DFT results

r2SCAN meta-GGA gives MgSc₂O₄ (Fd3̄m, No. 227) an average volume per atom of 11.9 Å^3/atom. As measured, Pb3O2(CO3) (Pnma) has a volume of 16.12 Å³/atom (diffraction). r²SCAN+rVV10 gives Pb₃O₂(CO₃) (Cmc2₁, No. 36) an average volume per atom of 16.1 Å^3/atom. r2SCAN meta-GGA gives BaSi₂As₂ (P4₂mc, No. 105) an average volume per atom of 25.3 Å^3/atom. Experimentally, PbS (Fm-3m) has a volume of 25.86 Å³/atom (120 K, diffraction). DFT (PBEsol) predicts that PbS (Cmcm) has an average volume per atom of 25.1 Å^3/atom.